Simulation summary

MACE-MPA-0 (machine-learned potential) run on Ge7 Sb1 in R3m finished: volume = 21.1 Å³/atom
HSE06 hybrid DFT run on Ge2 W1 in I4/mmm, -2% (001) biaxial strain finished: volume = 14.5 Å³/atom
HSE06 hybrid DFT run on Co1 Nb1 Si2 in P4/nmm finished: volume = 13.5 Å³/atom
HSE06 hybrid DFT run on S1 Zn1 in P3m1 finished: volume = 20.0 Å³/atom [measured: S1 Zn1 (P63mc): volume 19.81 Å³/atom (diffraction)]
DFT (PBEsol) run on Cu3 Ta1 in P4/mmm finished: volume = 13.0 Å³/atom
SevenNet-l3i5 (machine-learned potential) run on Sc2O2Se in P-3m1, -2% uniaxial strain along [0001] finished: volume = 14.7 Å³/atom
DFT (PBEsol) run on Cs3 F4 Tl1 in R3m finished: volume = 25.7 Å³/atom
HSE06 hybrid DFT run on Al1 Ga1 N5 Y3 in R3m finished: volume = 15.1 Å³/atom